Simulation summary

Formula  Symmetry  Case  Functional  Result  measured
α-quartz silica  #154  (0001) biaxial strain, ε = +2%  r²SCAN+D4  computed lowest direct bandgap 6.783 eV  unstrained SiO2 (P42/mnm): optical gap = 8.75 eV (single crystal, 290 K, optical absorption threshold)
calcium oxide (CaO)  -  8 GPa  HSE06  computed lowest direct bandgap 5.701 eV  CaO (NaCl structure, Fm-3m) at ambient pressure: smallest direct gap = 6.88 eV (2 K, at X)
Y2O3  Pbcn  -  DD-r²SCANH  computed lowest direct bandgap 7.135 eV  Y2O3 (Ia-3): band gap = 5.7 eV
zinc-blende indium nitride  -  uniaxially strained by +1% along [110]  HSE06  computed lowest direct bandgap 0.437 eV  unstrained InN (zincblende, F-43m): band gap = 0.61 eV (direct)
cubic cesium potassium antimonide  -  (001) biaxial strain, ε = -3%  GLLB-SC  computed lowest direct bandgap 3.007 eV  CsK2Sb (cubic, Fm-3m): band gap = 1.0 eV (p-type photocathode)
molybdenum ditelluride (MoTe2)  #187  -  TPSS  computed lowest direct bandgap 1.018 eV  MoTe2 (P63/mmc): smallest direct gap = 1.06 eV (roughly, as the A exciton's energy, at an unstated temperature, by spectroscopic ellipsometry, on exfoliated multilayer flakes)
Ag2AlGaS4  #82  -  r²SCAN+D4  computed lowest direct bandgap 2.043 eV  -
K2TlCl3  Immm  -  RS-DDH  computed lowest direct bandgap 6.368 eV  -
LuHfSbO6  P312  -  DD-r²SCANH+SOC  computed lowest direct bandgap 6.208 eV  -
Mg6TiO8  #225  uniaxially strained by +1.5% along [001]  r²SCAN+rVV10  computed lowest direct bandgap 4.120 eV  -
Bi4As2Se3S  #8  -  HSE06  computed lowest direct bandgap 0.666 eV  -
baddeleyite titanium dioxide  -  [100]–[010] shear strain: +1.5%  HSE06  computed lowest direct bandgap 3.929 eV  unstrained TiO2 (anatase, I41/amd): smallest direct gap = 3.5 eV
MgSc2SeS2Te  #1  -  TASK  computed lowest direct bandgap 2.749 eV  -
KTlI2  #160  -  HSE06  computed lowest direct bandgap 3.630 eV; hole effective mass (harmonic mean over directions) 1.244 m₀; isotropic shear modulus μ (Hill approximation) 5.32 GPa; E_VRH 13.95 GPa; C11 16.88 GPa; C12 8.50 GPa  -
hafnon (hafnium silicate)  -  under uniaxial strain of -3% in the [110] direction, other dimensions fixed  TASK  computed lowest direct bandgap 7.341 eV  -
boron nitride (BN)  #42  (010) plane strained biaxially by +2%, remaining dimensions unchanged  LDA  computed lowest direct bandgap 4.250 eV  BN (hexagonal (layered), P63/mmc): smallest direct gap = 6.42 eV (film, 300 K, photocurrent excitation spectroscopy)